| Compound | Space group | Case | Theory | Remark | Result | measured |
|---|---|---|---|---|---|---|
| PbZrO3 | P4mm | cell parameters taken from PbSnO3 | rSCAN | - | harmonic average of the effective mass of holes over crystal directions 0.542 m_e | - |
| CaLa2GeO6 | R-3 | - | DFT-PBEsol | - | harmonic average of the effective mass of holes over crystal directions 1.356 m_e; G_Hill 51.26 GPa; Young's modulus E in the Hill approximation 136.3 GPa; elastic stiffness c11 235.3 GPa; elastic stiffness c12 96.68 GPa | - |
| AlBiO3 | C2/m | +2% biaxial strain parallel to (001) | DFT-PBEsol | doubtful: two programs disagree under PBEsol | harmonic average of the effective mass of holes over crystal directions 2.034 m_e | - |
| Y2Ag2HfZrS8 | C2/m | - | DFT-PBEsol | - | harmonic average of the effective mass of holes over crystal directions 0.391 m_e | - |
| HfSn2S5Se | Cm | - | TM | doubtful | harmonic average of the effective mass of holes over crystal directions 0.461 m_e | - |
| C2N2O6Se2 | C2/c | on the lattice of C2N2O6S2 | rVV10 | doubtful | harmonic average of the effective mass of holes over crystal directions 3.347 m_e | - |
| PbH4 | I-43m | - | DFT (LDA) | doubtful | harmonic average of the effective mass of holes over crystal directions 0.860 m_e | - |
| C10H2F4O2S | P-1 | - | r2SCAN+rVV10 | doubtful | harmonic average of the effective mass of holes over crystal directions 7.735 m_e | - |
| zincblende CdTe | F-43m | - | GLLB-SC | - | harmonic average of the effective mass of holes over crystal directions 0.193 m_e | hole mass 0.72 mₑ (of the heavy hole) |
| N | P42/mnm | - | rev-vdW-DF2 | doubtful | harmonic average of the effective mass of holes over crystal directions 5.039 m_e | - |
| ZnN2O6 | Pa-3 | -1.6% uniaxial strain along [110] | DFT-PBEsol | - | harmonic average of the effective mass of holes over crystal directions 3.420 m_e; E(ε) − E(0) 0.481 meV per atom; longitudinal stress in uniaxial tension (+) or compression (−) -0.598 GPa | - |
| Al7NP6 | R3m | - | DFT-PBEsol | - | harmonic average of the effective mass of holes over crystal directions 0.390 m_e | - |